monoclinic NaNH₂ in C2/m / r2SCAN+rVV10 / total magnetic moment per atom 0.0 μ_B/atom
cubic SnZrF₆ in Fm3̄m / r2SCAN meta-GGA / total magnetic moment per atom 0.0 μ_B/atom
triclinic GaNH₃F₂ in P1 / r2SCAN+D4 / total magnetic moment per atom 0.0 μ_B/atom
hexagonal GdF₃ in P6₃/m / r2SCAN meta-GGA (remark: the magnetic order is undecided) / total magnetic moment per atom 1.8 μ_B/atom; vs lab value: GdF3 (Pnma): saturation moment per atom = 1.75 μB (powder, 2 K, VSM magnetometry)
trigonal NaCoC₂O₆ in P3̄1c / r2SCAN meta-GGA / total magnetic moment per atom 0.0 μ_B/atom
orthorhombic Cu₃PSe₃S in Pmn2₁ / r2SCAN meta-GGA / total magnetic moment per atom 0.0 μ_B/atom
hexagonal SnCuLi in P6₃/mmc / DFT (PBE) / total magnetic moment per atom 0.0 μ_B/atom
tetragonal TiAgSmO₄ in P4̄2₁m / r2SCAN meta-GGA (remark: 4f moments left out) / total magnetic moment per atom 0.0 μ_B/atom
tetragonal Pt₃Y₅ in P4/ncc / r2SCAN meta-GGA (remark: the magnetic order is undecided) / total magnetic moment per atom 0.1 μ_B/atom
SrPd2Cu3 in P6/mmm / DFT (PBEsol) / total magnetic moment per atom 0.0 μ_B/atom
rhombohedral NbIn₂S₂ in R3m / r2SCAN meta-GGA / total magnetic moment per atom 0.0 μ_B/atom
TaON in Pca21 / r2SCAN meta-GGA / total magnetic moment per atom 0.0 μ_B/atom
orthorhombic BiMgLi₂H in Immm / optB86b-vdW / total magnetic moment per atom 0.0 μ_B/atom
monoclinic Ca₃GeSe₂S₂ in Cm / r2SCAN meta-GGA / total magnetic moment per atom 0.0 μ_B/atom
HoOBr in P4/nmm / r2SCAN+D4 (remark: 4f moments left out) / total magnetic moment per atom 0.0 μ_B/atom
Ba5Tl2In3Pb in P-6m2 / r2SCAN meta-GGA / total magnetic moment per atom 0.0 μ_B/atom
tetragonal Zn₁₂Cd in I4/mmm / r2SCAN meta-GGA / total magnetic moment per atom 0.0 μ_B/atom
RaNiO3 in P63/mmc / r2SCAN+U / total magnetic moment per atom 0.0 μ_B/atom
monoclinic IrLa₂Ge₂ in C2/m / r2SCAN meta-GGA / total magnetic moment per atom 0.0 μ_B/atom
tetragonal Zn₄Ag₃Tc₃Mo₂ in P4/mmm / r2SCAN meta-GGA / total magnetic moment per atom 0.0 μ_B/atom
tetragonal In₂HgSe₄ in I4̄ / HSE06+D3 / total magnetic moment per atom 0.0 μ_B/atom
orthorhombic CsSb₂F₇ in Fmm2 / r2SCAN meta-GGA / total magnetic moment per atom 0.0 μ_B/atom
tetragonal Be₂SrGe₂ in P4/nmm / r2SCAN meta-GGA / total magnetic moment per atom 0.0 μ_B/atom
hexagonal PbHgCa in P6₃mc / r2SCAN meta-GGA / total magnetic moment per atom 0.0 μ_B/atom